Simulation summary

Q: What does WC give for trigonal ordered AlAs0.5Sb0.5 (P3m1, #156)?
A: The calculated VBM–CBM gap is 0.3 eV.

Q: What does PBE0@PBE give for orthorhombic TaCl2I2 (Immm, #71) (+2.25% shear strain between [010] and [100])?
A: The calculated VBM–CBM gap is 2.6 eV.

Task: estimate the r²SCAN0 result for GePb2O6 (C222).
Answer: calculated VBM–CBM gap 3.0 eV

Task: estimate the LDA (VWN) result for tetragonal LaPd2Ge2 (I4/mmm, #139).
Answer: calculated VBM–CBM gap 0.0 eV
Experimentally, it has a band gap of 0 eV (a metal, no gap).

Q: What does PBE give for orthorhombic BiVN2F2 (Cmmm, #65) (+4.5% shear strain between [001] and [100])?
A: The calculated VBM–CBM gap is 0.0 eV.

Task: estimate the HSE06@PBE result for sphalerite zinc telluride (+0.5% biaxial strain in the (001) plane).
Answer: calculated VBM–CBM gap 1.8 eV
In experiments on unstrained ZnTe (cubic, F-43m), the band gap is 2.28 eV (300 K, direct).

Q: What does MS2 give for orthorhombic RuWCN (Pmm2, #25) (on the lattice of TaWCN)?
A: The calculated VBM–CBM gap is 0.0 eV.

Q: What does HSE06@PBE give for 2H-tungsten disulfide?
A: The calculated VBM–CBM gap is 1.5 eV.
In the lab, it shows a band gap of 1.4 eV (indirect, bulk).

Q: What does PBE0 give for monoclinic tin tetrachloride (SnCl4) (P2/c, #13)?
A: The calculated VBM–CBM gap is 4.4 eV.

Task: estimate the HSE06 result for monoclinic Li2Nb4O11 (C2/m, #12).
Answer: calculated VBM–CBM gap 4.2 eV

Task: estimate the mBJ result for cubic CoCdCr4O8 (F-43m, #216) (on the lattice of CoZnCr4O8).
Answer: calculated VBM–CBM gap 2.6 eV

Task: estimate the r2SCAN result for rhombohedral La2CF (R-3m, #166).
Answer: calculated VBM–CBM gap 0.0 eV

Q: What does revTPSS give for cubic NaLaZr2O6 (Fm-3m, #225)?
A: The calculated VBM–CBM gap is 2.9 eV.

Q: What does PBE+D3(BJ) give for a two-dimensional structure of BiSb3Se3Te3 (+1% uniaxial strain in its plane, at right angles to a shortest lattice vector)?
A: The calculated VBM–CBM gap is 0.9 eV.

Task: estimate the GW (G₀W₀@PBE) result for LaAlH6 (R-3m) (+1% biaxial strain in the (0001) plane).
Answer: calculated VBM–CBM gap 3.7 eV

Q: What does PBE give for La2YLuO6 (P3m1) (-3% biaxial strain in the (0001) plane)?
A: The calculated VBM–CBM gap is 3.3 eV.